Computed values

PbSn3 (space group P-4m2) by r2SCAN+rVV10 (remark: with most of the surface rearranged) → area fraction of {001} facets in the Wulff shape 5.9 %
orthorhombic perovskite NaO3Sb by HSE06 (on a learned potential's structures, which DFT didn't relax again where its forces were small, with any size correction from that potential's own relaxations, and in HSE06's lattice) (remark: here with no correction for the supercell's size) → HSE06 hybrid-functional diffusion barrier of oxygen vacancies along the easiest route 0.80 eV
Al5CoGd (space group P4/mmm) by DFT-r2SCAN → K_0 98 GPa
BaC2F2O6Pb2 (space group R-3m) by DFT-HSE06 → calculated minimum direct band gap 5.45 eV
BiCr8O48Sc7Te8 (space group P-1) by r2SCAN+U → average volume per atom 11.4 A^3/atom
YCu5Sn (space group Pnma) by DFT-r2SCAN → G-modulus 49 GPa, Young's modulus E 130 GPa
PrNi3 (space group R-3m), (01-15) surface by DFT-r2SCAN → work function Φ 3.02 eV
Nd2O4Pt (space group I4/mmm), (116) slab by DFT-r2SCAN (remark: perhaps lowered by a distortion) → surface energy γ 1.14 J/m^2
Ag2CdSe4Si (space group I-42m) by r2SCAN+rVV10 → average volume per atom 25.3 A^3/atom
Mg2O9Ti4 (space group P-3c1) by DFT-r2SCAN (remark: the magnetic order is undecided) → largest local moment 0.36 μ_B, saturation magnetization 0.15 T, Fermi-level spin polarization magnitude 99 %, E(lowest non-FM order) − E(FM) 0.0 meV per magnetic atom
palmierite-type Ba3Nb2O8 (space group R-3m) by HSEsol → ΔH_f -3.05 eV/atom
AlFe5Si4 (space group P4/mmm) by DFT-r2SCAN → particle elongation (Gibbs–Wulff construction) 1, flatness of the equilibrium crystal shape 1, average surface energy γ_avg of the Wulff particle 2.327 J/m^2, formation energy at a particle size of 5 nm -0.085 eV/atom, degree of sphericity of the equilibrium crystal habit 0.91
Mg2O5W (space group Cmcm), start: r²SCAN by G0W0@r2SCAN → minimum over k of E_c(k) − E_v(k) in r2SCAN-based G0W0 5.10 eV, smallest vertical gap minus band gap by single-shot GW on r2SCAN orbitals 0.38 eV
Bi2IO4Tm (space group P4/mmm) by r2SCAN+D4 → average volume per atom 17.9 A^3/atom; vs lab value: volume 18.01 Å³/atom (diffraction)
Ni5Rh5Th2 (space group Pmmm) by DFT-r2SCAN → crystallographic density D_x 11.45 g cm⁻³, E_compound − E_competing phases 4 meV per atom, atomization energy per atom 5.66 eV/atom, DOS at the Fermi level 0.80 per eV per atom
Ge14MgO48ReSr16 (space group Fm-3m) by r2SCANh (remark: the magnetic order is undecided) → magnetic moment per atom 0.01 μB/atom
Co6MnTi5 (space group Immm) by DFT-r2SCAN → G-modulus 97 GPa, Young's modulus E 243 GPa
BiTaO4 (space group Pnna) by DFT-r2SCAN → crystallographic density D_x 9.06 g cm⁻³, E_compound − E_competing phases -32 meV per atom, atomization energy per atom 6.03 eV/atom; vs lab value: BiTaO4 (phase not stated): density 9.149 g/cm³ (from XRD lattice parameters)
NTiV2 (space group P4/nmm), Vac_N[0] by DFT-r2SCAN → net moment change per monovacancy (ΔM_vac) 1.09 μ_B
MnO4Ta (space group P-1) by r2SCANh → ΔH_f -2.69 eV/atom
Ag2BaO4 (space group I41/a) by r2SCAN+U → calculated energy gap 1.31 eV
BHf9Mo4 (space group P63/mmc), (10-11) slab by DFT-r2SCAN → surface energy γ 2.42 J/m^2
Rh2Si2Y (space group I4/mmm) by DFT-r2SCAN → ΔH_f -1.19 eV/atom
In6O12W (space group R-3) by HSEsol → average volume per atom 12.0 A^3/atom; vs lab value: volume 12.19 Å³/atom (diffraction)